SnGe7 (space group P-4m2) by CAM-B3LYP → computed largest Eg near the Fermi energy 2.299 eV, computed HOMO-LUMO gap 2.299 eV; vs measured: SnGe7 (alloy, Fd-3m): band gap 0.49 eV (film, 4 K, photoluminescence peak)
Ba10Sr5O13Br2 (space group P1), far pair by HSE06 → computed largest Eg near the Fermi energy 3.534 eV, computed HOMO-LUMO gap 0.000 eV
InGa2AlAs4 (space group I-4), neutral Al-on-In antisite, 32-atom cell by LDA → computed largest Eg near the Fermi energy 0.452 eV, computed HOMO-LUMO gap 0.452 eV
Al4As3Sb (space group Cm), S substitutional on As (S_As) (site 4 of 4), 16.7% S by r²SCAN → computed largest Eg near the Fermi energy 1.028 eV, computed HOMO-LUMO gap 0.000 eV